Calculated properties

zinc-blende magnesium telluride / HISS / HISS-predicted energy gap: 3.72 eV / computed smallest vertical gap relative to the band gap E_g, both from HISS: 0.00 eV [measured: band gap 3.6 eV]
MgZnS2 [#33] / HISS / HISS-predicted energy gap: 4.64 eV / computed smallest vertical gap relative to the band gap E_g, both from HISS: 0.00 eV
BaSn3O4 [#160] / HISS / HISS-predicted energy gap: 2.13 eV / computed smallest vertical gap relative to the band gap E_g, both from HISS: 0.00 eV
MgSnO3 [R3c] / HISS / HISS-predicted energy gap: 5.16 eV / computed smallest vertical gap relative to the band gap E_g, both from HISS: 0.12 eV [measured: MgSnO3 (phase not stated): optical gap 3.38 eV (film, direct allowed, spray-deposited from 1:1 Mg:Sn solution, annealed at 500 C, Tauc plot)]
chalcopyrite BeSnAs2 [#122] / HISS / HISS-predicted energy gap: 1.58 eV / computed smallest vertical gap relative to the band gap E_g, both from HISS: 0.20 eV
CaSn(BO3)2 [#148] / HISS / HISS-predicted energy gap: 6.97 eV / computed smallest vertical gap relative to the band gap E_g, both from HISS: 0.37 eV
Zn2SnGeN4 [Pmn21] / HISS / HISS-predicted energy gap: 2.72 eV / computed smallest vertical gap relative to the band gap E_g, both from HISS: 0.00 eV
aluminium trichloride [#12] / HISS / HISS-predicted energy gap: 7.36 eV / computed smallest vertical gap relative to the band gap E_g, both from HISS: 0.09 eV